Formula; Space group; System; Method; Remark; Result; experimental value
ordered PbZr0.5Ti0.5O3; I4mm; +1% biaxial strain in the (100) plane; PBEsol; -; "lattice parameter c 8.380 Å; ρ_calc 7.985 g/cc; mean distance to the closest neighbouring atom 2.050 Å; shortest Ti–X distance (X in the first shell) 1.820 Å; longest Ti bond length in the first coordination shell 2.230 Å; strain component in the direction normal to (100) -0.701 %"; -
GaBAs2; R3m; +1% biaxial strain in the (10-10) plane; PBEsol; -; "lattice parameter c 18.66 Å; ρ_calc 5.190 g/cc; mean distance to the closest neighbouring atom 2.184 Å; shortest B–X distance (X in the first shell) 2.076 Å; longest B bond length in the first coordination shell 2.240 Å; strain component in the direction normal to (10-10) -0.533 %"; -
Ti5SiN8; I-4; +2% uniaxial strain along [100]; PBE; -; "lattice parameter c 6.919 Å; ρ_calc 3.647 g/cc; shortest Si–X distance (X in the first shell) 1.775 Å; longest Si bond length in the first coordination shell 1.779 Å; mean transverse strain ε_trans -0.949 %"; -
TlGaBi2; P4/mmm; +0.8% uniaxial strain along [100]; PBEsol; -; "lattice parameter c 4.999 Å; ρ_calc 10.36 g/cc; mean distance to the closest neighbouring atom 3.332 Å; shortest Bi–X distance (X in the first shell) 3.332 Å; longest Bi bond length in the first coordination shell 3.449 Å; mean transverse strain ε_trans -0.468 %"; -
LaRu3Si2; P6/mmm; +3% biaxial strain in the (0001) plane; PBEsol; doubtful; lattice parameter c 3.423 Å; unstrained LaRu3Si2 (P6/mmm): a = 5.676, c = 3.558 Å (powder XRD at room temperature)
Mg2TiGeO6; R3; -0.8% biaxial strain in the (10-10) plane; PBE; -; "lattice parameter c 13.81 Å; ρ_calc 4.318 g/cc; mean distance to the closest neighbouring atom 1.911 Å; shortest Mg–X distance (X in the first shell) 2.037 Å; longest Mg bond length in the first coordination shell 2.199 Å; strain component in the direction normal to (10-10) 0.576 %"; -
MnSn2; I4/mcm; -0.5% uniaxial strain along [100]; PBE; -; "lattice parameter c 5.405 Å; ρ_calc 8.234 g/cc; mean distance to the closest neighbouring atom 2.775 Å; shortest Sn–X distance (X in the first shell) 2.811 Å; longest Sn bond length in the first coordination shell 3.498 Å; mean transverse strain ε_trans 0.078 %"; unstrained MnSn2 (CuAl2 type, I4/mcm): a = 6.66, c = 5.44 Å (X-ray diffraction)
ordered PbHf0.5Ti0.5O3; I4/m; +1.5% uniaxial strain along [100]; PBE; -; "lattice parameter c 8.126 Å; ρ_calc 9.139 g/cc; mean distance to the closest neighbouring atom 2.134 Å; shortest Pb–X distance (X in the first shell) 2.665 Å; longest Pb bond length in the first coordination shell 3.090 Å; mean transverse strain ε_trans -0.413 %"; -